crystal & space group & case & theory & remark & result & lab value \\
\hline
In$_{2}$Ga$_{2}$Al$_{3}$Sb$_{7}$ & Imm2 & - & r²SCANh & - & calculated widest DOS gap near the Fermi level E$_{F}$ 1.299 eV; calculated electronic gap between occupied and empty levels 1.299 eV & - \\
CaPtAl & Pbcm & - & DFT (r2SCAN) & - & volume 20.8 Å³ per atom & CaPtAl (Pnma): volume 19.82 Å³/atom (293 K, diffraction) \\
(110) ScAg$_{8}$Zn$_{2}$ surface & C2/m & 4.0 Å thick film & DFT (r2SCAN) & - & electronic DOS in a window of about ±0.2 eV centered on the Fermi energy 0.478 states/eV per atom & - \\
ZnGa$_{2}$GeO$_{6}$ & P$\bar{3}$m1 & neutral Ge on the Ga site, 40-atom supercell, elemental reference states & hybrid DFT (HSE06) & doubtful: it includes the strain energy of another functional's geometry & energy of formation 2.05 eV & - \\
(001) CoPd$_{2}$ surface & Immm & 8.1 Å thick film & DFT (PBEsol) & - & average nearest-neighbor distance 2.587 Å; separation of the film's two opposite outermost atomic planes 6.599 Å; shortest interatomic distance 2.574 Å & - \\
Ta$_{3}$W$_{4}$ & I4/mmm & - & DFT (r2SCAN) & - & unit-cell edge length a 3.205 Å; lattice parameter c 22.74 Å & - \\
Y$_{2}$ScInN$_{4}$ & Pmm2 & neutral interstitial In, 32-atom supercell, elemental reference states & DFT (PBEsol) & - & energy of formation 8.36 eV & - \\
Sr$_{2}$Mn$_{3}$As$_{2}$O$_{2}$ & C2/m & P incorporated on the As sublattice, 1-in-8 replacement & DFT (r2SCAN) & - & electronic DOS in a window of about ±0.4 eV centered on the Fermi energy 0.334 states/eV per atom; electron spin polarization in an energy window around E$_{F}$ -16.54 %; cell spin magnetic moment 55.06 μB; maximum local spin moment 4.262 μB & - \\
Rb$_{3}$K$_{3}$Cd$_{6}$As$_{5}$P & P31m & - & PET-OMat-S (machine-learned potential) & - & bulk modulus K 25 GPa & - \\
Mg$_{2}$Si$_{2}$PAs$_{3}$ & P1 & - & hybrid DFT (HSE06) & - & volume 22.6 Å³ per atom & - \\
Cu$_{2}$B$_{2}$S$_{3}$Se & C2 & Pt incorporated on the Cu sublattice, 1-in-8 replacement & hybrid DFT (HSE06) & - & calculated widest DOS gap near the Fermi level E$_{F}$ 1.512 eV; calculated electronic gap between occupied and empty levels 0.000 eV & - \\
Ni$_{2}$Ge & P6$_{3}$/mmc & Co incorporated on the Ni sublattice (14-fold site), 1-in-24 replacement & MS-B86bl & doubtful: it includes the strain energy of another functional's geometry & substitutional energy 0.36 eV & - \\
Cs3Rb2I5 & C2/m & (100) surface, 22.9 Å film & hybrid DFT (HSE06) & - & calculated minimum direct energy gap 3.818 eV & - \\
Sc3Ag2RhGe3 & Amm2 & - & r²SCAN+SOC & - & formation energy per atom -0.74 eV atom⁻¹ & - \\
body-centered cubic Au & - & substitutional Co dopant, 1-in-32 replacement & BEEF-vdW & doubtful: it includes the strain energy of another functional's geometry & substitutional energy 1.05 eV & - \\
PdNiCu$_{2}$ & R$\bar{3}$m & - & DFT (PBEsol) & - & total magnetic moment per atom 0.02 μB/atom & - \\
RbMgCrF$_{6}$ & P312 & - & DFT (PBEsol) & - & polycrystalline shear modulus in the Voigt-Reuss-Hill approximation 16.89 GPa; E$_{VRH}$ 44.11 GPa; elastic stiffness c11 78.36 GPa; elastic stiffness c12 36.55 GPa; elastic stiffness c13 21.37 GPa; elastic stiffness c33 44.89 GPa & - \\
LaPd & Pnma & Au substituting for Pd, 1 in 16 & DFT (r2SCAN) & - & unit-cell edge length a 7.489 Å; b 4.736 Å; lattice parameter c 5.792 Å; average bond length at the dopant site (9 nearest neighbors) 3.136 Å; lattice volume change on a per-atom basis 0.556 % & - \\
CuSbF$_{6}$ & Fm$\bar{3}$m & - & DFT (PBEsol) & - & electronic DOS in a window of about ±0.4 eV centered on the Fermi energy 0.306 states/eV per atom; electron spin polarization in an energy window around E$_{F}$ -32.82 %; maximum local spin moment 0.167 μB & - \\
(10$\bar{1}$0) HfPdAs surface & P$\bar{6}$2m & 5.7 Å thick film & DFT (r2SCAN) & - & average nearest-neighbor distance 2.606 Å; separation of the film's two opposite outermost atomic planes 4.174 Å; shortest interatomic distance 2.587 Å & - \\
(010) Sc$_{2}$Ga$_{3}$AlN$_{6}$ surface & Cmmm & 19.2 Å thick film & DFT (r2SCAN) & - & valence band maximum below the vacuum level 3.85 eV & - \\
La$_{2}$ScPd$_{4}$Sb$_{3}$ & C222 & Y incorporated on the La sublattice, 1-in-6 replacement & r²SCAN+SOC & doubtful: it includes the strain energy of another functional's geometry & substitutional energy 0.48 eV & - \\
In2Cu2Hf2Se5S & Pm & - & DFT (r2SCAN) & - & reciprocal of the direction-averaged inverse hole effective mass 0.340 m_0; mixing energy relative to InCuHfSe$_{3}$ and InCuHfS$_{3}$ in the P21/m structure 2.810 meV per atom & - \\
MgZr$_{9}$In$_{2}$ & P4/mmm & neutral interstitial N, 24-atom supercell & DFT (r2SCAN) & - & electronic DOS in a window of about ±0.4 eV centered on the Fermi energy 0.863 states/eV per atom & - \\